tetragonal Ga<sub>3</sub>AsSb<sub>2</sub> (P-4m2)
functional: OFR2
volume per atom: 26.1 Å^3/atom

MgO (magnesia)
functional: DFT (r2SCAN)
volume per atom: 9.2 Å^3/atom
observed: volume 9.28 Å³/atom (77 K, diffraction)

orthorhombic SnS<sub>2</sub> (tin(IV) sulfide) (Pbcn)
functional: DFT (r2SCAN)
volume per atom: 22.5 Å^3/atom

rhombohedral ZnSnS<sub>2</sub> (R3m), +1.5% equibiaxial strain in (0001)
functional: DFT-LDA
volume per atom: 23.1 Å^3/atom

tetragonal SnSiO<sub>4</sub> (I-4), under an applied pressure of 10 GPa
functional: DFT (PBEsol)
volume per atom: 12.0 Å^3/atom

trigonal Sn<sub>2</sub>AuNi (P-3m1)
functional: OFR2
volume per atom: 19.2 Å^3/atom

rhombohedral GaZnAsS (R3m), +2.25% equibiaxial strain in (0001)
functional: DFT-LDA
volume per atom: 21.2 Å^3/atom

monoclinic Zn<sub>2</sub>Ag<sub>4</sub>CaSr<sub>5</sub> (C2/m), under an applied pressure of 8 GPa
functional: hybrid DFT (HSE06)
volume per atom: 24.7 Å^3/atom

ZnCdSSe (Cm)
functional: DFT (r2SCAN)
volume per atom: 24.0 Å^3/atom

monoclinic PbSnRh<sub>10</sub> (C2/m)
functional: DFT (r2SCAN)
volume per atom: 14.9 Å^3/atom

trigonal GaIn<sub>2</sub>As<sub>2</sub>Sb (P3m1), uniaxial strain ∥ [0001]: -0.8%
functional: TM
volume per atom: 28.2 Å^3/atom

BaCd2Ge2 (I4/mmm)
functional: DFT (r2SCAN)
volume per atom: 25.2 Å^3/atom
observed: volume 25.03 Å³/atom (298 K, diffraction)

orthorhombic Sn<sub>2</sub>Al<sub>2</sub>Se<sub>3</sub>S (Fmm2), uniaxial strain ∥ [010]: -4.5%
functional: DFT (PBEsol)
volume per atom: 24.3 Å^3/atom

tetragonal PtAgMo (I4mm)
functional: DFT (r2SCAN)
volume per atom: 15.9 Å^3/atom

tetragonal WS (tungsten monosulfide) (I4<sub>1</sub>md)
functional: r²SCAN+SOC
volume per atom: 14.4 Å^3/atom

Rh2Co3Ni (C2/m), +2% uniaxial strain along [001]
functional: HSE12s
remark: doubtful: the cell isn't fully relaxed
volume per atom: 13.4 Å^3/atom

hexagonal HgBaO<sub>2</sub> (P6<sub>3</sub>/mmc)
functional: rVV10
volume per atom: 24.2 Å^3/atom
observed: HgBaO2 (P6322): volume 20.59 Å³/atom (diffraction)

orthorhombic Zn<sub>2</sub>Mg<sub>2</sub>S<sub>3</sub>Te (Amm2), under an applied pressure of 4 GPa
functional: PET-OMat-S (machine-learned potential)
volume per atom: 22.5 Å^3/atom

orthorhombic K<sub>3</sub>NaBr<sub>4</sub> (Cmmm)
functional: DFT (PBEsol)
volume per atom: 32.8 Å^3/atom

cubic Nb<sub>2</sub>SrBaO<sub>6</sub> (Fm-3m)
functional: hybrid DFT (HSE06)
volume per atom: 13.3 Å^3/atom

orthorhombic HfTa<sub>2</sub>AsP<sub>2</sub> (Amm2)
functional: DFT (r2SCAN)
volume per atom: 17.1 Å^3/atom

MoSbBi (I4/mmm), +1.5% biaxial strain in the (001) plane
functional: r²SCAN+D3(BJ)
volume per atom: 25.3 Å^3/atom

chalcopyrite CuInSe2 (I-42d), at 2 GPa
functional: DFT (r2SCAN)
volume per atom: 23.8 Å^3/atom
observed: CuInSe2 (I-42d) at ambient pressure: volume 24.26 Å³/atom (diffraction)

SrCdSi (P63/mmc)
functional: WC
volume per atom: 25.7 Å^3/atom